With DFT (r2SCAN), we obtain for the silver tin antimonide Ag$_3$Sn$_2$Sb in No. 123 (on the lattice of Cu3Sn2Sb) a reflectance R at λ = 589 nm of 73.94 %, an extinction coefficient κ (λ = 589 nm) of 4.836, a refractive index at 193 nm of 0.872 and an extinction coefficient κ (λ = 193 nm) of 2.009.
Calculations on the nickel vanadium silicide Ni$_2$VSi in No. 26 with MACE-MPA-0 (machine-learned potential) (remark: doubtful: it relaxed to a cell whose proportions differ from the given one's by over 8%; without LO-TO splitting) yield an ω$_{max}$(Γ) of 298 cm⁻¹.
With hybrid DFT (HSE06), we obtain for Co$_2$Pt$_3$Ni$_2$ intermetallic in No. 107 (+1.2% uniaxial strain along [110]) a magnetization M of 1.00 μB per atom.
Calculations on V3RuNi3Si5 in R3m with BEEF-vdW yield a magnetization M of 0.07 μB per atom.
With r²SCAN+rVV10, we obtain for the calcium vanadium oxide Ca$_2$VO$_4$ in No. 139 a density of states N(E) averaged over approximately E$_F$ ± 0.2 eV of 0.262 states/eV per atom, a spin polarisation near the Fermi level of 92.02 % and a maximum spin magnetic moment on a single atom of 0.960 Bohr magnetons.
Calculations on Cd3SnO in Pm-3m (on the lattice of Ca3SnO) with DFT (PBEsol) yield a density of states N(E) averaged over approximately E$_F$ ± 0.2 eV of 0.454 states/eV per atom, a single-crystal elastic constant C11 of 39.79 GPa, a single-crystal elastic constant C12 of 46.30 GPa and a single-crystal elastic constant C44 of -7.69 GPa.
Calculations on FeCo4Pt6Zn in Pmm2 with SevenNet-l3i5 (machine-learned potential) yield a ΔH$_f$ of -0.17 eV/atom.
Calculations on BAlPSb in I212121 with PET-OMat-S (machine-learned potential) yield a ΔH$_f$ of 0.05 eV/atom.
Calculations on the cesium uranium oxide Cs$_2$U$_2$O$_7$ in No. 12 (+2.25% biaxial strain in the (001) plane) with DFT (PBEsol) yield a calculated band gap of 1.58 eV.
Measurements on unstrained MoO3 (orthorhombic alpha-MoO3, Pnma) find a band gap of 3.2 eV. Calculations on MoO$_3$-II (+4.5% shear strain between [100] and [010]) with B1WC yield a calculated band gap of 3.15 eV.
Calculations on the molybdenum carbide Mo$_5$C$_3$ in No. 140 (at 4 GPa) with DFT (PBEsol) yield a V/N of 11.1 Å³/atom.
Calculations on IrPt$_5$Cu$_4$ intermetallic in No. 123 with PET-OMat-S (machine-learned potential) (remark: without LO-TO splitting) yield an ω$_{max}$(Γ) of 219 cm⁻¹.
Calculations on Nb$_{10}$Si$_6$C in No. 162 with PET-OMat-S (machine-learned potential) yield a bulk elastic modulus of 187 GPa.
Calculations on Pd$_7$Cd intermetallic in No. 225 with hybrid DFT (HSE06) yield a V/N of 15.4 Å³/atom.
Calculations on Sr$_3$NiSb$_2$O$_9$ in No. 164 with r²SCAN-L yield a magnetization M of 0.13 μB per atom.
With rVV10, we obtain for the nickel boride Ni$_5$B$_2$ in No. 65 a magnetization M of 0.15 μB per atom.
Calculations on the strontium gallium oxide Sr$_3$Ga$_2$O$_6$ in No. 167 with DFT (r2SCAN) yield an electron effective mass of 0.47 m₀.
With DFT (r2SCAN), we obtain for the tantalum phosphide Ta$_2$P$_3$ in No. 12 a V/N of 17.6 Å³/atom.
When TiNiO3 (R-3) is measured, the formation enthalpy is -287.35 kcal/mol (298 K). With DFT (r2SCAN), we obtain for the titanium nickel oxide TiNiO$_3$ in No. 161 (remark: not the ground state) a ΔH$_f$ of -2.51 eV/atom.
Calculations on La4GePTe2 in Imma (Imma order with 62% unlike pairs) with DFT (PBEsol) yield a V/N of 30.3 Å³/atom.
With PBEsol+SOC, we obtain for AlFeNi2C in P4/mmm a magnetization M of 0.21 μB per atom.
Calculations on CuAgZnBr4 in P1 with r²SCANh yield a calculated band gap of 2.43 eV.
With DFT (r2SCAN), we obtain for HfGeN$_2$O in No. 9 (-1.5% biaxial strain in the (001) plane) an electron effective mass of 0.59 m₀.
Calculations on Ba$_2$Ir$_2$Al$_7$Ga intermetallic in No. 10 with MACE-MPA-0 (machine-learned potential) yield a V/N of 21.9 Å³/atom.